DFT results

Crystal & Space group & Case & lab value & Functional & Remark & Volume [Å³/atom] \\
\hline
θ-Al$_{2}$Cu & I4/mcm & -1.5% [100] uniaxial strain & unstrained Al2Cu (I4/mcm): volume = 14.96 Å³/atom (diffraction) & r²SCAN & - & 14 \\
Sr$_{4}$HgPb$_{2}$ & R$\bar{3}$m & - & - & DFT-LDA & - & 34 \\
C11b Cr$_{2}$Al & I4/mmm & +1% [100] uniaxial strain & - & r²SCAN & - & 12 \\
Pd$_{5}$Ag$_{4}$ & I4/mmm & - & - & PET-OMat-S (machine-learned potential) & - & 16 \\
C$_{2}$F$_{6}$Se & P2$_{1}$/m & at p = 1.5 GPa & - & r²SCAN+D3(BJ) & doubtful: two programs disagree under rev-vdW-DF2 & 13 \\
In$_{2}$BiS$_{4}$ & Imma & +4.5% [010] uniaxial strain & - & r²SCAN & - & 26 \\
LiSnH & P21/m & - & - & r²SCAN & - & 17 \\
Cs2U2O7 & C2/m & +0.75% biaxial strain in the (001) plane & - & r²SCAN & - & 20 \\